Simulation summary

| Formula | Symmetry | System | lab value | Method | Remark | Result |
|---|---|---|---|---|---|---|
| GaAl2Sb2As | P3m1 | +1% biaxial strain in the (10-10) plane | - | PET-OMAD-S (machine-learned potential) | - | wavenumber of the lowest-lying optical phonon at the Brillouin zone centre (negative if imaginary) 43.01 cm-1 |
| ZrCaO3 | P3m1, trigonal | - | - | PBE | - | theoretical smallest direct gap 3.514 eV |
| Mg3Se2Te | P3m1 | +1.5% biaxial strain in the (0001) plane | - | PBE | - | theoretical band gap 1.77 eV |
| rhombohedral Cr2Se3 | R-3, rhombohedral | under biaxial strain of +2.4% in the (0001) plane | - | optB86b-vdW | doubtful | electronic DOS in a window of about ±0.2 eV centered on the Fermi energy 0.175 states/eV per atom; spin polarisation near the Fermi level 95.49 % |
| Cu2SrO3 | Cmmm, orthorhombic | pressure: 4.5 GPa | - | LDA | - | electronic DOS in a window of about ±0.2 eV centered on the Fermi energy 0.306 states/eV per atom |
| TiLaSi2 | Pmn21, orthorhombic | under biaxial strain of +0.5% in the (001) plane | - | r²SCAN | - | theoretical band gap 0.00 eV |
| Ba2ZrTiO6 | P4/mmm | +3% biaxial strain in the (100) plane, other dimensions held | - | LDA | - | electron effective mass m* 0.63 m_e |
| HfW | Pm-3m | +0.8% biaxial strain in the (110) plane | - | PBEsol | - | wavenumber of the lowest-lying optical phonon at the Brillouin zone centre (negative if imaginary) 155.1 cm-1 |
| SnPb3C4 | P3m1 | - | - | PBEsol | - | atomic volume 17.7 Å^3/atom |
| CuMgP | Pnma, orthorhombic | - | - | MACE-MPA-0 (machine-learned potential) | - | compression modulus 99 GPa |
| cubic perovskite TiBaO3 | - | under biaxial strain of +0.75% in the (001) plane | unstrained TiBaO3 (Pm-3m): volume = 12.86 Å³/atom (diffraction) | PET-MAD-S 1.6 (machine-learned potential) | - | atomic volume 12.9 Å^3/atom |
| TiHfSr2O6 | Pmm2, orthorhombic | under biaxial strain of +1.5% in the (100) plane | - | PET-OMat-S (machine-learned potential) | - | total energy per atom referenced to zero strain 4.605 meV per atom; average in-plane normal stress (+ tensile, − compressive) 3.477 GPa |
| SiO2 | I41/amd, tetragonal | pressure: 8 GPa | SiO2 (phase not stated) at ambient pressure: density = 2.6 g/cm³ (298 K) | PBE+D3(BJ) | - | mass per unit volume 3.961 g/cc; average distance from each atom to its closest neighbor 1.757 Å; shortest Si nearest-neighbor distance 1.757 Å |
| TiHfPb2O6 | P4mm, tetragonal | under biaxial strain of +1.5% in the (100) plane | - | PBEsol+U | - | theoretical band gap 2.31 eV |
| Na6O2BrI | P4/mmm | +1% biaxial strain in the (100) plane | - | GW (G0W0@PBE) | - | theoretical band gap 3.17 eV |
| ReWSe4 | P-6m2, hexagonal | - | - | r2SCAN+rVV10 | doubtful: the cells may be in different spin or electronic states, so their differences needn't come from the stated change | electronic DOS in a window of about ±0.2 eV centered on the Fermi energy 0.367 states/eV per atom |
| ZrSi3C2Ge2 | P3m1, trigonal | - | - | PBE | - | atomic volume 15.1 Å^3/atom |
| perovskite MnCaO3 | Pnma, orthorhombic | - | ordered moment = 2.75 μB (orthorhombic perovskite, for Mn) | r²SCAN | - | largest on-site spin moment 2.880 μB |
| MgCdCl4 | - | sheet | - | PBE+D3(BJ) | - | E_vac − E_CBM 3.47 eV |
| Ta6CN2 | P312, trigonal | +1.2% [0001] uniaxial strain | - | LDA | - | electronic DOS in a window of about ±0.2 eV centered on the Fermi energy 0.293 states/eV per atom; total energy per atom referenced to zero strain 2.316 meV per atom; uniaxial tensile stress (negative in compression) 4.769 GPa |
| Ni2PtCoSi4 | Pm, monoclinic | - | - | SevenNet-0 (machine-learned potential) | - | ΔHf -0.56 eV atom⁻¹ |
| NaCl-type NdS | - | - | - | PBE | - | magnetic moment per atom 1.82 μB per atom |
| ZnHg2PbTe4 | Pmm2, orthorhombic | - | - | HSE06 | - | theoretical band gap 0.66 eV |
| As2GaAlN4 | P3m1, trigonal | - | - | r²SCAN | doubtful: the gap is so narrow that the bands may be inverted | hole effective mass (harmonic mean over directions) 1.208 m_e |